First-principles data

compound; space group; case; method; remark; mean atomic volume [A^3/atom]; expt.
A15 Mo3Si; Pm-3n; -; r2SCAN; -; 14.6; volume = 14.61 Å³/atom (diffraction)
h-boron nitride; -; (0001) in-plane biaxial strain of -3%; GFN1-xTB (tight binding); -; 8.7; unstrained BN (P63/mmc): volume = 9.04 Å³/atom (diffraction)
AlAs3Mn2; P-6m2; 6 GPa; PBEsol; doubtful: the run may have ended in a false, metastable or unconverged electronic or spin state; 15.5; -
zinc-blende ZnTe; -; -; LDA; -; 27.3; volume = 28.22 Å³/atom (diffraction)
AsBrTa4; P4mm; -; MACE-MPA-0 (machine-learned potential); -; 22.0; -
AsBaHg; P63/mmc; -; PBEsol; -; 29.3; -
Pt2Ag2AlAs; P4mm; -1% biaxial strain in the (100) plane; PET-OMat-S (machine-learned potential); -; 17.6; -
Co5Ge2Si3; P4/mmm; -; PBEsol; -; 11.0; -
Ca2O6SnTi; Pmm2; -; MACE-MPA-0 (machine-learned potential); -; 13.1; -
Cu3Zn2; R-3m; -; PBEsol; -; 12.0; -
Mg2CdZn2O5; R3m; +1.5% biaxial strain in the (10-10) plane; PBE; -; 13.3; -
nickel disilicide; Fm-3m; 8 GPa; PBEsol; -; 12.5; NiSi2 (Fm-3m) at ambient pressure: volume = 13.17 Å³/atom (diffraction)
β-quartz silicon dioxide; -; 6 GPa; rigid-ion Morse (force field); -; 13.3; SiO2 (P6222) at ambient pressure: volume = 13.23 Å³/atom (diffraction)
Au2CuSn3; C2/m; -; r2SCAN; -; 21.5; -
tetragonal PbTiO3; P4mm; -; PBE; doubtful: it relaxed to a cell whose proportions differ from the given one's by over 8%; 14.1; volume = 12.63 Å³/atom (diffraction)
GeSn; C2/m; -; PBEsol; -; 22.6; -